* Hf3 O8 Zr1 (P-4m2): GGA-PBE cell length a 3.597 Å, length of lattice vector c 10.48 Å
* Co3 Cu3 Pt2 (P4mm), Ir-for-Pt substitution (next to 4 Co and 8 Cu), 12.5% Ir: GGA-PBEsol cell length a 3.648 Å, length of lattice vector c 7.240 Å, mean distance between the dopant and its 12 nearest neighbours 2.574 Å, relative change in volume per atom -0.170 %
* ZrSnS2Se2 (P2/m), P substituting for Se, 1 in 8: r²SCAN+D3(BJ) cell length a 5.900 Å, lattice parameter b 3.718 Å, length of lattice vector c 6.670 Å, mean distance between the dopant and its 3 nearest neighbours 2.604 Å, relative change in volume per atom -1.655 %
* Ga1 In1 S1 Se1 (P3m1), Br-for-S substitution (next to 3 In), 1 in 8: PBE+D3(BJ) cell length a 3.827 Å, length of lattice vector c 16.28 Å, mean distance between the dopant and its 3 nearest neighbours 2.835 Å, relative change in volume per atom 1.261 %
* rutile SnO2 (P42/mnm): GGA-PBE cell length a 4.828 Å, length of lattice vector c 3.238 Å [experiment: a = 4.737, c = 3.186 Å (rutile, low temperature)]
* Nb1 W2 (Cmmm): GGA-PBE cell length a 3.217 Å, lattice parameter b 4.535 Å, length of lattice vector c 13.73 Å, crystal density 15.28 g/cc, mean distance to the closest neighbouring atom 2.761 Å, closest atom–atom distance 2.741 Å
* Mg1 O1: r²SCAN+rVV10 cell length a 4.185 Å [experiment: a = 4.2 Å (periclase, fully sintered)]
* Ge1 Sn1 (Imm2), In-for-Sn substitution (site 5 of 5), 1 in 15: r²SCAN cell length a 4.304 Å, lattice parameter b 4.336 Å, length of lattice vector c 30.87 Å, mean distance between the dopant and its 4 nearest neighbours 2.639 Å, relative change in volume per atom -0.110 %
* Mg2 O5 Zn3 (Cm): GGA-PBEsol cell length a 10.71 Å, lattice parameter b 3.239 Å, length of lattice vector c 7.879 Å
* Hf1 S4 Zr1 (P-3m1): PBE+D3(BJ) cell length a 3.625 Å, length of lattice vector c 11.48 Å
* antiperovskite Sr3NSb (Pm-3m): GGA-PBE cell length a 5.215 Å [experiment: a = 5.173 Å (Guinier powder XRD)]
* delta-NbNi3: GGA-PBE cell length a 4.253 Å, lattice parameter b 5.112 Å, length of lattice vector c 4.551 Å, crystal density 9.027 g/cc, mean distance to the closest neighbouring atom 2.533 Å, closest atom–atom distance 2.524 Å [experiment: a = 4.26, b = 5.116, c = 4.565 Å (diffraction, on the paper's own axes)]
* Hf1 Nb1 S4, freestanding sheet: GGA-PBE cell length a 3.441 Å, mean distance to the closest neighbouring atom 2.508 Å, distance between the outermost atomic planes 3.179 Å, average bond length from Hf to its 6 closest atoms 2.564 Å, average bond length from Nb to its 6 closest atoms 2.498 Å
* C1 Hf1 N1 Ti1 (R3m): GGA-PBEsol cell length a 3.133 Å, length of lattice vector c 30.34 Å
* Hg3 Mg5 (P63/mcm), Ga-for-Hg substitution, 1 in 12: GGA-PBE cell length a 8.355 Å, length of lattice vector c 5.826 Å, mean distance between the dopant and its 11 nearest neighbours 3.043 Å, relative change in volume per atom -0.604 %
* As2 Ga3 P1 (P63mc): GGA-PBEsol cell length a 3.936 Å, length of lattice vector c 19.48 Å, crystal density 4.954 g/cc, mean distance to the closest neighbouring atom 2.402 Å, closest atom–atom distance 2.367 Å